Calculated properties

* Ac2CaTe7 (Pmmn, No. 59): r2SCAN+rVV10 net spin moment 0.00 μB per atom
* Ho2LaSbO3 (C2/m, No. 12), temperature: 300: Boltzmann equation in PET-OMat, on a structure that the potential relaxed and DFT didn't isotropic average of the lattice thermal conductivity κ_l at 300 K from MLP-based BTE calculations 2.85 W/(m K), BTE-calculated κ_latt in the direction of easiest heat flow at 300 K (ML interatomic potential) 4.11 W/(m K), min. principal κ_L (300 K, BTE, MLIP) 1.75 W/(m K), max-to-min anisotropy ratio of the phonon thermal conductivity at 300 K from BTE calculations with a machine-learned force field 2.35, average isotopically pure lattice thermal conductivity at 300 K (BTE, machine-learning potential) 2.85 W/(m K), average phonon linewidth as a percentage of frequency at 300 K from a BTE calculation with a machine learning potential (MLP) 2.5 %
* CsInMo2O8 (R-3), temperature: 300: r2SCAN LTC in the direction of easiest heat flow at 300 K from the phonon Boltzmann equation at the r2SCAN level 1.38 W/(m K), lattice thermal conductivity along the least conductive direction at 300 K (BTE, r2SCAN) 0.53 W/(m K), highest-to-lowest directional ratio of lattice thermal conductivity κ_l at 300 K obtained by solving the BTE with r2SCAN force constants 2.63, lattice contribution to the thermal conductivity at 300 K (directional average, single isotope per element, r2SCAN + BTE) 1.10 W/(m K), average phonon linewidth-to-frequency ratio at 300 K from the Boltzmann transport equation with r2SCAN 5.3 %, wave-like tunneling fraction of the lattice thermal conductivity at 300 K from the Boltzmann transport equation with r2SCAN 24 %
* BaGe3 (Pm-3m, No. 221): PBEsol ρ 6.29 g/cc, D(E_F) 0.21 per eV per atom
* Au2BaP4 (Fddd, No. 70): r2SCAN+rVV10 cell volume per atom 22.6 Å3/atom; vs experiment: volume = 22.54 Å³/atom (293 K, diffraction)
* sodium tetrachloropalladate (Na2PdCl4) (P4/mmm, No. 123): r2SCAN heat of formation -1.46 eV/atom
* PbGeTe2 (R3m, No. 160), temperature: 300, doping: 19: r2SCAN's bands with HSE06's correction to the gap (without spin-orbit coupling) calculated band gap of the band structure used (negative for band overlap) 1.08 eV
* Zn2SeBr2 (P-4m2): a calculation of effective masses (r2SCAN on HSE06+D3's structure, without spin-orbit coupling) average hole effective mass 1.03 m_e, conduction-band density of states effective mass 0.24 m_e, smallest principal value of the conduction-band effective mass tensor 0.23 m_e, maximum directional electron effective mass 0.31 m_e, energy separation to the next conduction band at the CBM 1.15 eV, hole density-of-states effective mass 3.61 m_e